Calculated properties

Task: estimate the GGA-PBEsol result for K2NiF4-type dicalcium silicate (at 4 GPa).
Answer: calculated band gap 4.25 eV

Task: estimate the r²SCAN result for Nb2Ta5 (space group R-3m).
Answer: density of states within about 0.2 eV of the Fermi level 1.292 states/eV per atom

Task: estimate the HSE06+D3 result for Ge$_2$O$_3$H$_2$ (space group R$\bar{3}$, rhombohedral).
Answer: calculated band gap 6.43 eV

Task: estimate the HSE result for AgAuNiSn (space group P3m1, trigonal) (at 10 GPa).
Answer: volume 16.2 Å³/atom

Q: What does r²SCAN give for Mg4Pt3Al (space group P4/mmm) (on the lattice of Mg4Pt3In)?
A: The mean distance to the nearest neighbour is 2.789 Å and the mean distance from the Al site to its 12 nearest neighbours is 2.948 Å.

Task: estimate the GGA-PBEsol result for Cr$_3$Co (space group Pm$\bar{3}$n, cubic) (-0.8% uniaxial strain along [001]).
Answer: volume 10.8 Å³/atom

Task: estimate the r²SCAN result for Cs$_4$Ca$_2$Cl$_4$IBr$_3$ (space group Amm2, orthorhombic) (+0.5% uniaxial strain along [010]) (remark: doubtful).
Answer: hole mass (harmonic mean over directions) 1.840 m_e

Task: estimate the r²SCAN result for Bi$_{12}$HfO$_{20}$ (space group I23, cubic).
Answer: mean electron mass 0.54 m_e

Task: estimate the CAM-B3LYP result for CsLaCdSe3 (space group Cmcm).
Answer: calculated band gap 5.87 eV

Task: estimate the r2SCAN+D3(BJ)-ATM result for Zr2TiS2Se4 (space group P3m1) (+2% biaxial strain in the (0001) plane).
Answer: energy relative to the unstrained cell 8.160 meV/atom and mean in-plane stress, positive in tension 2.735 GPa

Task: estimate the DFT-LDA result for In$_2$AsAl$_2$P$_5$ (space group I$\bar{4}$m2, tetragonal) (remark: doubtful).
Answer: density of states within about 0.2 eV of the Fermi level 0.110 states/eV per atom

Task: estimate the optB88-vdW result for SrNiGa6 (space group P4/mmm).
Answer: volume 19.3 Å³/atom

Task: estimate the DFT-LDA result for Fe6NO (space group R-3).
Answer: net moment 1.97 μB/atom

Task: estimate the rev-vdW-DF2 result for HfZr$_2$MoTe$_8$ (space group C2/m, monoclinic).
Answer: volume 28.2 Å³/atom

Q: What does PET-OMAD-S (machine-learned potential) give for YLu$_2$Au$_3$ (space group P4/mmm, tetragonal)?
A: The energy of formation is -0.86 eV/atom.

Q: What does rev-vdW-DF2 give for AlSeF (space group C2/m, monoclinic)?
A: The volume is 19.1 Å³/atom.

Task: estimate the r²SCAN result for HfNb$_5$VN$_7$ (space group I4mm, tetragonal).
Answer: density 8.783 g/cm³, mean distance to the nearest neighbour 2.158 Å, lattice constant a 3.100 Å, lattice constant c 31.16 Å and mean distance from the V site to its 6 nearest neighbours 2.168 Å

Task: estimate the rev-vdW-DF2 result for SrPbZn2O2S2 (space group P3m1) (+2.4% uniaxial strain along [11-20]).
Answer: volume 19.5 Å³/atom

Q: What does GGA-PBEsol give for Au5NiBi (space group P4/mmm)?
A: The energy of formation is 0.09 eV/atom.

Q: What does GGA-PBEsol give for Cu2CdO4 (space group I41/a) (+3% biaxial strain in the (001) plane, other dimensions held)?
A: The energy relative to the unstrained cell is 13.90 meV/atom and the mean in-plane stress, positive in tension is 7.410 GPa.

Q: What does r²SCAN give for LaYSbBi (space group R3m) (+2% uniaxial strain along [11-20])?
A: The lattice constant a is 4.565 Å, the lattice constant c is 22.11 Å, the density is 6.893 g/cm³, the mean distance to the nearest neighbour is 3.177 Å, the shortest distance from Bi to its first shell of neighbours is 3.180 Å and the longest distance from Bi to its first shell of neighbours is 3.310 Å.

Task: estimate the HSE06+D3 result for Si$_2$H$_4$O$_2$SSe (space group Pc, monoclinic).
Answer: calculated band gap 4.34 eV

Experimentally, unstrained NbS2 (P63/mmc) has a band gap of 0 eV (a metal, no gap).
Task: estimate the r2SCAN+rVV10 result for NbS2 (space group R-3m) (+4.5% uniaxial strain along [1-100]).
Answer: calculated band gap 0.00 eV

Task: estimate the LMBJ result for Mg$_2$BeCd$_3$Se$_6$ (space group P3m1, trigonal).
Answer: hole mass (harmonic mean over directions) 0.583 m_e